We ran PET-OMat-S (machine-learned potential) on tetragonal Lu₂N (space group I4₁/amd, tetragonal) and found that its cell volume per atom is 19.0 Å3/atom.
When ZrTiS6 (space group Pm) is calculated with LDA, the cell volume per atom is 18.5 Å3/atom.
We ran SCAN on Ge2BiSbSe5 (space group Cm) and found that its cell volume per atom is 26.8 Å3/atom.
When TiMo5 (space group Cmmm) is calculated with PBEsol, the cell volume per atom is 15.3 Å3/atom.
We ran HSE06 on A15 Mo₃Al (space group Pm3̄n, cubic) and found that its cell volume per atom is 14.9 Å3/atom.
We ran LDA on monoclinic Cd₆SSe₅ (space group C2/m, monoclinic) and found that its cell volume per atom is 21.3 Å3/atom.
When LiNbTeO6 (space group R3) is calculated with PBEsol, the cell volume per atom is 11.4 Å3/atom.
When CuAl2-type Ta₂Ni is calculated with PBEsol, the cell volume per atom is 15.2 Å3/atom. In experiments on it, the volume is 15.55 Å³/atom (diffraction).
When cubic TaMn₄Rh (space group F4̄3m, cubic) is calculated with WC, the cell volume per atom is 12.2 Å3/atom.
When tetragonal Zr₈In (space group I4/mmm, tetragonal) is calculated with LDA, the cell volume per atom is 21.4 Å3/atom.
When tetragonal NbSiSb (space group P4/nmm, tetragonal) is calculated with BLYP, the cell volume per atom is 19.7 Å3/atom.
When cubic Ti₆IrBi (space group Pm3̄, cubic) (biaxially strained by +1% in the (001) plane) is calculated with r²SCAN, the cell volume per atom is 17.1 Å3/atom.
We ran rVV10 on monoclinic Nb₂MoS₆ (space group Cm, monoclinic) and found that its cell volume per atom is 19.4 Å3/atom.
We ran r2SCAN+rVV10 on monoclinic Sn₃TaSe₆Te₂ (space group P2/m, monoclinic) and found that its cell volume per atom is 27.3 Å3/atom.
We ran HSE06 on trigonal LaAuZnAs₂ (space group P3m1, trigonal) and found that its cell volume per atom is 22.7 Å3/atom.
When cubic Ru₂Si (space group Fm3̄m, cubic) is calculated with LDA, the cell volume per atom is 14.1 Å3/atom.
When TiS (space group P63/mmc) (-0.8% biaxial strain in the (10-10) plane) is calculated with HISS, the cell volume per atom is 14.2 Å3/atom. In the lab, unstrained TiS (P63/mmc) shows a volume of 15.18 Å³/atom (diffraction).
We ran PET-OMAD-S+D3(BJ) (machine-learned potential) on rhombohedral TeSeO₆ (space group R3̄, rhombohedral) (+2.4% uniaxial strain parallel to [0001]) and found that its cell volume per atom is 10.7 Å3/atom.
When tetragonal NaMg₂InSe₄ (space group I4̄2m, tetragonal) is calculated with PET-OMAD-S (machine-learned potential), the cell volume per atom is 28.1 Å3/atom.
We ran HSE06 on rhombohedral ordered PbSi₀.₂₅Ge₀.₇₅ (space group R3m, rhombohedral) and found that its cell volume per atom is 30.1 Å3/atom.
When Sr2CrSbO6 (space group C2/m) is calculated with r²SCAN, the cell volume per atom is 12.2 Å3/atom.
We ran r2SCAN+SOC on L12 Pt₃Sn (biaxially strained by +1% in the (001) plane) and found that its cell volume per atom is 16.4 Å3/atom. As measured, unstrained Pt3Sn (Pm-3m) has a volume of 16.00 Å³/atom (diffraction).
When brookite TiO2 (space group Pbca) (-0.8% uniaxial strain along [001]) is calculated with PET-OMat-S+D3(BJ) (machine-learned potential), the cell volume per atom is 10.8 Å3/atom. Experiment gives unstrained TiO2 (Pbca) a volume of 10.72 Å³/atom (diffraction).
When hexagonal PtAg₅ (space group P6̄2m, hexagonal) is calculated with PET-MAD-S 1.6 (machine-learned potential), the cell volume per atom is 17.0 Å3/atom.
When rhombohedral Cd₄SnTe₅ (space group R3m, rhombohedral) is calculated with HSE06, the cell volume per atom is 37.3 Å3/atom.
We ran HSE06 on cubic NbCoPb (space group F4̄3m, cubic) and found that its cell volume per atom is 17.8 Å3/atom.
We ran PBEsol on monoclinic ordered Zn₀.₂₅Mg₀.₇₅Se₀.₂₅Te₀.₅S₀.₂₅ (space group Pm, monoclinic) and found that its cell volume per atom is 27.3 Å3/atom.
When hexagonal YZrB₄ (space group P6/mmm, hexagonal) (1/1 SL) is calculated with r²SCAN, the cell volume per atom is 11.1 Å3/atom.
We ran HISS on monoclinic AgSeO₃ (space group P2₁/m, monoclinic) (biaxially strained by +4.5% in the (001) plane) and found that its cell volume per atom is 13.3 Å3/atom.
When monoclinic Ca₂ZrGeN₄ (space group P2/m, monoclinic) (external pressure of 4 GPa) is calculated with PBEsol, the cell volume per atom is 12.1 Å3/atom.
When epsilon-Ti2N (space group P42/mnm) is calculated with HSEsol, the cell volume per atom is 11.8 Å3/atom. As measured, Ti2N (P42/mnm) has a volume of 12.37 Å³/atom (diffraction).
When trigonal LaSn₂Ge₂ (space group P3̄m1, trigonal) is calculated with BEEF-vdW, the cell volume per atom is 27.9 Å3/atom.